Experiment gives GdAlO3 (Pnma) an optical gap of 7.08 eV (host exciton energy). DFT-HSE06 gives gadolinium aluminate perovskite in Pnma a theoretical E_g (direct) of 6.83 eV. r²SCAN+rVV10 gives C₂H₁₂Cl₄N₄O₂OsS₂ in P4̄ a per-atom electron population of the occupied Cl(3p) states of 5.5 and a Cl 3p-band center vs. VBM (occupied states) of -2.53 eV. DFT-r2SCAN predicts that HfNi₂ZnSb₂ in I4̄2d has a plasma frequency ω_p of 0.62 eV, a v_F,rms of 2.81 ×10⁵ m/s, a bulk resistivity × electron mean free path of 378 ×10⁻¹⁶ Ω m², an ω_p,min of 0.61 eV, a ħω_p (max) of 0.62 eV and a ρ_0λ along the best axis of 378 ×10⁻¹⁶ Ω m². DFT-r2SCAN predicts that Cs₂Rb₃IrO₆ in C2/m has an Ir 5d projected DOS at the Fermi level (states/eV per Ir atom) of 2.12 and an O 2p projected DOS at the Fermi level (states/eV per O atom) of 0.66. DFT-r2SCAN gives Zr₆RuSb₂ in P6̄2m a density of states at the Fermi energy of 0.96 per eV per atom. DFT-r2SCAN gives Rb2Ni2PtS4 in Fmmm an average Bader volume of Rb of 27.4 Å3, an average Bader volume of Ni of 13.4 Å3, an average Bader volume of Pt of 22.0 Å3 and an average Bader volume of S of 26.3 Å3. In the lab, KNbO3 (distorted perovskite, Amm2) shows a density of 4.62 g/cm³. In the lab, KNbO3 (perovskite, Amm2) shows a bulk modulus of 138 GPa. DFT-r2SCAN gives rhombohedral perovskite potassium niobium oxide a modulus of rigidity of 41.2 GPa, an E-modulus of 111 GPa, a ν of 0.35, a mass per unit volume of 4.59 g/cc, an incompressibility K of 124 GPa and an elastic anisotropy (universal index) of 8.1. DFT-r2SCAN predicts that La₃Ir₂Cu₂Si₄ in Immm has an incompressibility of 120 GPa. DFT-r2SCAN gives BaMgIn₂Ga in I4̄m2 a Ba 5d projected DOS at the Fermi level (states/eV per Ba atom) of 0.44, an In 5s projected DOS at the Fermi level (states/eV per In atom) of 0.025, an In 5p projected DOS at the Fermi level (states/eV per In atom) of 0.40, a Ga 4s projected DOS at the Fermi level (states/eV per Ga atom) of 0.055 and a Ga 4p projected DOS at the Fermi level (states/eV per Ga atom) of 0.23. r²SCAN+rVV10 predicts that Y6MnBi2 in P-62m has an Y 4d projected DOS at the Fermi level (states/eV per Y atom) of 0.38, a Mn 3d projected DOS at the Fermi level (states/eV per Mn atom) of 0.10, a Bi 6s projected DOS at the Fermi level (states/eV per Bi atom) of 0.002 and a Bi 6p projected DOS at the Fermi level (states/eV per Bi atom) of 0.040. DFT-r2SCAN gives BaCu₂Si₂ in Cmcm a density of states at the Fermi energy of 0.40 per eV per atom. DFT-r2SCAN predicts that Ba₇Al₁₃ in P3̄m1 has a density of states at the Fermi energy of 0.37 per eV per atom. DFT-r2SCAN predicts that Mg₂Au₃Ga in P3̄m1 has an optical reflectivity R at 450 nm of 82 %, an optical reflectivity R at 550 nm of 82 %, an optical reflectivity R at 633 nm of 79 % and an optical reflectivity R at 650 nm of 78 %. r²SCAN+rVV10 gives BaCaZnBi₂ in Cmc2₁ a 11 component of the elastic stiffness tensor in Voigt notation of 80.9 GPa, a 12 component of the elastic stiffness tensor in Voigt notation of 32.8 GPa, a 13 component of the elastic stiffness tensor in Voigt notation of 19.5 GPa, a 22 component of the elastic stiffness tensor in Voigt notation of 68.2 GPa, a 23 component of the elastic stiffness tensor in Voigt notation of 15.1 GPa and a 33 component of the elastic stiffness tensor in Voigt notation of 57.1 GPa. r²SCAN+rVV10 predicts that C₂₄H₄₄N₂O₄ in P1̄ has a density of states effective mass for electrons of 8.2 m0, an electron effective density of states (Nc) at 300 K of 5.9e+20 cm^-3, an energy separation between the two lowest conduction bands of 0.99 eV, a m_h of 33 m0, a m*_DOS,h of 15 m0 and a valence band effective density of states N_v at 300 K of 1.4e+21 cm^-3. DFT-r2SCAN gives Pd₃Au₃In in R3̄m a worst-axis resistivity scaling figure of merit ρ_0 × λ of 24.5 ×10⁻¹⁶ Ω m². r²SCAN+U predicts that AcFeTcO₆ in P312 has a density of states effective mass for electrons of 5.9 m0, an electron effective density of states (Nc) at 300 K of 3.6e+20 cm^-3, a CB1–CB2 separation within the CBM spin channel of 0.14 eV, a m_h of 4.7 m0, a m*_DOS,h of 6.5 m0 and a valence band effective density of states N_v at 300 K of 4.2e+20 cm^-3. r²SCAN+U predicts that SrLaMo₂O₈ in I4̄ has a principal component of the electric field gradient at the strontium site of -3.91 ×10²¹ V/m², a η_Q(Sr) of 0.00, an unsigned quadrupole coupling constant (QCC) of Sr of 28.8 MHz, a max. NQR freq. (Sr) of 4.80 MHz, a principal component of the electric field gradient at the lanthanum site of 4.64 ×10²¹ V/m² and a η_Q(La) of 0.00. DFT-r2SCAN predicts that BaRhPdSb₂ in P4/nmm has a density of states at the Fermi energy of 0.52 per eV per atom. DFT-r2SCAN gives Y₇Ni₂S₂ in Imm2 a volume magnetization μ_0M of 0.065 T and a spin polarization at the Fermi level of 30 %. DFT-r2SCAN predicts that Rh₆Sn₃B₂Bi₂ in P6̄2m has a plasma frequency ω_p of 2.83 eV, a v_F,rms of 3.61 ×10⁵ m/s, a bulk resistivity × electron mean free path of 24.7 ×10⁻¹⁶ Ω m², an ω_p,min of 2.33 eV, a ħω_p (max) of 3.05 eV and a ρ_0λ along the best axis of 22.0 ×10⁻¹⁶ Ω m². DFT-r2SCAN predicts that LiSc₂Ir in Fm3̄m has a Sc 3d projected DOS at the Fermi level (states/eV per Sc atom) of 0.74 and an Ir 5d projected DOS at the Fermi level (states/eV per Ir atom) of 0.11. r²SCAN+U shifted to the HSE06 gap gives FeAsO4 in Imma an index of refraction along a at a wavelength of 589 nm of 1.86, a n (E ∥ b, λ = 589 nm) of 1.99 and a refractive index n in the crystallographic c direction at λ = 589 nm of 1.97. DFT-r2SCAN gives SrPtP₂ in Cmcm an average QTAIM charge of Sr of 1.45 e, an average QTAIM charge of Pt of -0.55 e and an average QTAIM charge of P of -0.45 e. r²SCAN+rVV10 gives K(H₂SeO₃)(HSeO₃) in P2₁/c an electron band mass of 2.80 m0. DFT-r2SCAN gives Mo₈Ga₄₀C in R3̄ a per-atom electron population of the occupied Mo(4d) states of 5.7, an occupied Mo 4d band center relative to the Fermi level of -2.84 eV, a per-atom electron population of the occupied Ga(4s) states of 1.1, an occupied Ga 4s band center relative to the Fermi level of -6.57 eV, a per-atom electron population of the occupied Ga(4p) states of 1.9 and an occupied Ga 4p band center relative to the Fermi level of -4.18 eV. DFT-r2SCAN gives Ca₂MgIr₂Sn₃ in Cm a total DOS at the Fermi energy calculated with SOC of 0.42 per eV per atom. DFT-r2SCAN gives Pt₃In₂Sn in Cmcm an optical reflectivity R at 450 nm of 44 %, an optical reflectivity R at 550 nm of 54 %, an optical reflectivity R at 633 nm of 62 % and an optical reflectivity R at 650 nm of 62 %. DFT-r2SCAN predicts that NdCr₂Si₂ in I4/mmm has a 11 component of the elastic stiffness tensor in Voigt notation of 158 GPa, a 12 component of the elastic stiffness tensor in Voigt notation of 67.6 GPa, a 13 component of the elastic stiffness tensor in Voigt notation of 55.8 GPa, a 33 component of the elastic stiffness tensor in Voigt notation of 200 GPa, a 44 component of the elastic stiffness tensor in Voigt notation of 90.1 GPa and a 66 component of the elastic stiffness tensor in Voigt notation of 73.8 GPa. DFT-r2SCAN gives Rh₃B in Cmcm an average Bader volume of Rh of 14.0 Å3 and an average Bader volume of B of 6.0 Å3. DFT-r2SCAN predicts that HfAg₂Zn₃ in P6/mmm has a width of the hyperbolic frequency range of 0.00 eV and an interband ε_2 averaged over 800–2500 nm of 45. r²SCAN+rVV10 predicts that Cs₂HgGaI₃ in Immm has a wavelength at the reflectance minimum of 510 nm and a reflectance at the local minimum of the reflection spectrum of 13 %.